First-principles data

Task: estimate the DFT-PBE result for Li1 Pt2 (Fd-3m).
Answer: cell volume per atom 17.1 Å3/atom
Experiment gives it a volume of 18.29 Å³/atom (diffraction).

Q: What does DFT-r2SCAN give for Ni3 Sr1 Zn2 (P6/mmm)?
A: The cell volume per atom is 15.4 Å3/atom.

Task: estimate the DFT-r2SCAN result for Ni1 Tb1 Zn1 (P-62m).
Answer: cell volume per atom 17.6 Å3/atom

Task: estimate the DFT-r2SCAN result for N2 Te1 Th2 (P-3m1).
Answer: cell volume per atom 22.0 Å3/atom
As measured, N2 Te1 Th2 (I4/mmm) has a volume of 21.81 Å³/atom (diffraction).